First-principles data

Q: What does DFT-PBE give for MgCoTi₂O₆ (space group R3)?
A: The volume per atom is 10.5 Å³ per atom.

Task: estimate the PET-OMat-S (machine-learned potential) result for Ti3VSi4 (space group Pmmm) (-1.2% uniaxial strain along [100]).
Answer: volume per atom 14.2 Å³ per atom

Task: estimate the DFT-r2SCAN result for KHgSb (space group P63mc) (remark: without LO-TO splitting).
Answer: ω_max(Γ) 131 1/cm

Q: What does DFT-PBE give for Cu₅AuSn₂ (space group Amm2)?
A: The electronic density of states near the Fermi level (within about 0.2 eV) is 0.257 states/eV per atom.

Q: What does DFT-PBEsol give for NbWTe₄ (space group P-6m2) (under biaxial strain of -3% in the (0001) plane, other dimensions fixed)?
A: The electronic density of states near the Fermi level (within about 0.2 eV) is 0.710 states/eV per atom.

Experiment gives Nb (Im-3m) a volume of 18.07 Å³/atom (diffraction).
Task: estimate the revPBE result for face-centered cubic Nb.
Answer: volume per atom 18.9 Å³ per atom

Q: What does GFN1-xTB (tight binding) give for ordered Si₀.₂₅Ge₀.₇₅C (space group P-43m) (+2% axial strain along [001] at fixed cross-section) (remark: doubtful)?
A: The m_h* (harmonic average over directions) is 0.708 m_0.

Task: estimate the DFT-PBE result for a 2D sheet of TaO₂ (remark: without LO-TO splitting).
Answer: ω_max(Γ) 591 1/cm

Q: What does HSEsol give for GaVO4 (space group Cmmm)?
A: The calculated band gap E_g is 1.69 eV.

Task: estimate the DFT-PBEsol result for HfTa4C5 (space group R-3m) (+1% biaxial strain in the (0001) plane).
Answer: calculated band gap E_g 0.00 eV

Task: estimate the SevenNet-l3i5 (machine-learned potential) result for Co₂PtNi₂ (space group R3m) (ε_biax = +3.6% in the (11-20) plane).
Answer: volume per atom 12.7 Å³ per atom

Experimentally, TaVO5 (Pnma) at ambient pressure has a volume of 16.19 Å³/atom (diffraction).
Q: What does MACE-MPA-0 (machine-learned potential) give for TaVO5 (space group P21/m) (at 20 GPa)?
A: The volume per atom is 12.0 Å³ per atom.

In the lab, Mg4Ta2O9 (P-3c1) shows a volume of 10.82 Å³/atom (diffraction).
Q: What does DFT-PBE give for corundum-type Mg₄Ta₂O₉ (space group P-3c1)?
A: The volume per atom is 11.1 Å³ per atom.

Q: What does DFT-PBE give for ordered Sn₀.₂₅Si₀.₇₅O₂ (space group Immm)?
A: The incompressibility is 232 GPa.

Task: estimate the DFT-PBEsol result for Fe₄Co (space group Fmmm) (strained +2.25% in shear between [100] and [010]).
Answer: electronic density of states near the Fermi level (within about 0.2 eV) 0.996 states/eV per atom, spin polarization around the Fermi energy 6.73 %, maximum site-projected spin moment 2.384 Bohr magnetons, energy relative to the unstrained structure 1.960 meV per atom and shear stress τ 2.615 GPa

Task: estimate the DFT-PBE result for In4NPAs2 (space group R3m) (-3% uniaxial strain along [0001]).
Answer: electronic density of states near the Fermi level (within about 0.2 eV) 0.088 states/eV per atom, energy relative to the unstrained structure 7.019 meV per atom and longitudinal stress in uniaxial tension (+) or compression (−) -2.907 GPa

Task: estimate the GFN1-xTB (tight binding) result for Ga₆P₃As₂Sb (space group Cm).
Answer: incompressibility 62 GPa

Task: estimate the DFT-PBE result for Ti2Si3C5 (space group P3m1) (+1% uniaxial strain along [0001], other dimensions held).
Answer: calculated minimum vertical band gap 1.214 eV

Q: What does BLYP give for PbSrZr₂O₆ (space group P4/mmm) (remark: doubtful)?
A: The m_h* (harmonic average over directions) is 1.634 m_0.

Task: estimate the PET-OMAD-S (machine-learned potential) result for SrHf₂W₂S₆ (space group P4/mmm) (remark: without LO-TO splitting).
Answer: ω_max(Γ) 397 1/cm

Task: estimate the DFT (LDA) result for wurtzite AlN (space group P63mc) (+1.6% uniaxial strain along [0001]).
Answer: m_h* (harmonic average over directions) 0.791 m_0, energy relative to the unstrained structure 2.547 meV per atom and longitudinal stress in uniaxial tension (+) or compression (−) 5.346 GPa

Task: estimate the MACE-MPA-0 (machine-learned potential) result for MgZn₂O₃ (space group Cm) (Cm-ordered, unlike-pair fraction 44%).
Answer: ΔE relative to the Cm ordered structure (39% unlike pairs) -1.862 meV per atom

Q: What does DFT-PBEsol give for LuDyFe₄ (space group F-43m) (ε_biax = +2.4% in the (001) plane)?
A: The magnetic moment per atom is 0.16 Bohr magnetons per atom.

Task: estimate the DFT-PBE result for InGaAl₂Sb₄ (space group P-42m) (remark: doubtful: the gap is so narrow that the bands may be inverted).
Answer: electron band mass 0.02 m_0